Within r2SCAN+U, cubic ErCrF6 (Fm-3m, no. 225) is found to have a density of 4.18 g/cm³ and an energy above competing phases of 46 meV/atom.

calcite-type AlBO3 (gap: HSE06, wavelength: 193, thickness: 500) was studied in r2SCAN with independent particles and HSE06's gap, at 193 nm, where its refractive index at 193 nm, if that lies below the direct gap equals 1.85 and its birefringence at 193 nm, if that lies below the direct gap equals 0.091.

Within r2SCAN meta-GGA, hexagonal SrGe3 (P6_3/mmc, no. 194) is found to have a density of 5.36 g/cm³, an energy above competing phases of 132 meV/atom, a cohesive energy of 3.66 eV/atom and a states at Fermi level of 0.34 per eV per atom.

Within r2SCAN+rVV10, Ba3Ir2Zn7 (I4/mmm) is found to have a density of 6.70 g/cm³, an energy above competing phases of 68 meV/atom, a cohesive energy of 3.08 eV/atom and a states at Fermi level of 0.34 per eV per atom.

monoclinic Bi(TeO3)I (P2_1/c, no. 14) was studied in r2SCAN+D4, where its net moment equals 0.00 μB per atom.

Within r2SCAN meta-GGA, Ba4Cu2Si21 (Ama2) (face: (1 0 0)) is found to have a surface energy of the lowest termination of (100) of 0.63 J/m².

A (10-13) slab of hexagonal MoNiP2 (P6_3/mmc, no. 194) was studied in r2SCAN meta-GGA (remark: on (10−13), O next to Mo, H to Mo and P), where its barrier to splitting gaseous H2O in r2SCAN equals 0.17 eV, its barrier to splitting adsorbed H2O in r2SCAN equals 0.82 eV and its transition-state energy for splitting H2O in r2SCAN equals 0.17 eV.

Within r2SCAN meta-GGA, tetragonal Gd4SiS3 (I4/mmm, no. 139) is found to have a shear modulus of 56 GPa and a Young's modulus of 138 GPa.

A (0 1 0) slab of orthorhombic HfWRe (Cmcm, no. 63) was studied in r2SCAN meta-GGA, where its work function equals 4.61 eV.

The (331) surface of Pd7Te (Fm-3m) was studied in r2SCAN meta-GGA, where its surface energy equals 1.35 J/m².

Cd2ZnS3 (Imm2) was studied in HSE06 hybrid DFT, where its computed least direct gap equals 2.41 eV.

Within HSE06 hybrid DFT, triclinic Y7HfSi8O28 (P1, no. 1) is found to have a computed band gap of 1.10 eV.

A (1 1 4) slab of orthorhombic Ta3W (Immm, no. 71) was studied in r2SCAN meta-GGA, where its work function equals 4.18 eV.

KLuGe2O6 (C2/c) was studied in r2SCAN+rVV10, where its shear modulus equals 48 GPa and its Young's modulus equals 124 GPa.

orthorhombic Rh2Ge (Pnma, no. 62) was studied in r2SCANh, where its density equals 11.21 g/cm³ and its energy above competing phases equals -40 meV/atom. Measurements on it find a density of 11.2 g/cm³ (theoretical).

rhombohedral NiPd (R-3m, no. 166) was studied in r2SCAN meta-GGA, where its density equals 10.44 g/cm³, its energy above competing phases equals 49 meV/atom, its cohesive energy equals 4.34 eV/atom and its states at Fermi level equals 0.49 per eV per atom.

Within r2SCAN meta-GGA, a (1 0 1) slab of monoclinic Ag8Zn4Sc3MoF28 (Pm, no. 6) is found to have a surface energy of 0.45 J/m².

Within r2SCAN+rVV10, cubic NaNdPt4 (F-43m, no. 216) (remark: 4f moments left out) is found to have a net moment of 0.00 μB per atom.

The (10-10) surface of Zr5AlSb3 (P63/mcm) was studied in the study of adsorption in BEEF-vdW (on RPBE's structures), where its spread of the adsorption energy of H over BEEF-vdW's ensemble equals 0.08 eV.

rhombohedral AlAsO3 (R-3, no. 148) was studied in HSE06 hybrid DFT, where its computed band gap equals 5.13 eV.

hexagonal Co3Si (P6_3/mmc, no. 194) was studied in r2SCAN meta-GGA, where its energy of formation equals -0.14 eV per atom.

Within r2SCAN meta-GGA, HgAl2S4 (Fd-3m) is found to have a volume of 19.6 Å³ per atom. When HgAl2S4 (I-4) is measured, the volume is 22.07 Å³/atom (diffraction).

monoclinic Mg2Pd3Au (P2_1/m, no. 11) was studied in r2SCAN meta-GGA, where its volume equals 15.7 Å³ per atom.

rhombohedral Ba4PdO6 (R-3c, no. 167) was studied in r2SCAN meta-GGA, where its density equals 6.51 g/cm³, its energy above competing phases equals -12 meV/atom and its cohesive energy equals 4.98 eV/atom.

Within r2SCAN meta-GGA, cubic AuAl31 (Pm-3m, no. 221) is found to have a density of 3.34 g/cm³, an energy above competing phases of 31 meV/atom and a states at Fermi level of 0.43 per eV per atom.

monoclinic Ba5Sb2O2 (C2/m, no. 12) was studied in r2SCAN meta-GGA, where its net moment equals 0.00 μB per atom.

A (1 4 1) slab of orthorhombic Ta2V3Si3 (Ibam, no. 72) was studied in r2SCAN meta-GGA, where its work function equals 4.26 eV.

A neutral Al vacancy in GaAl3O6 (P-1) was studied in r2SCAN meta-GGA, where its change of the net moment by a vacancy equals 3 μB.

Within r2SCAN+rVV10, with faces that a learned potential relaxed and DFT didn't, SrGe(PO4)2 (C2/m) is found to have a formation energy of a 5 nm particle, from slabs that a learned potential relaxed and DFT didn't of -2.509 eV per atom.

Within r2SCAN meta-GGA, a (12-31) slab of hexagonal Ti3Se4 (P6_3/m, no. 176) is found to have a work function of 4.61 eV.

rhombohedral Na3GdI3Br3 (R3, no. 146) was studied in an estimate of Ce³⁺'s light (r2SCAN+U ΔSCF and a learned potential's force constants), where its estimated Stokes shift of Ce³⁺ equals 0.14 eV and its estimated width of each of Ce³⁺'s two emission bands at 300 K equals 142 meV.

triclinic Ti7SnO16 (P1, no. 1) was studied in r2SCANh, where its computed band gap equals 3.78 eV.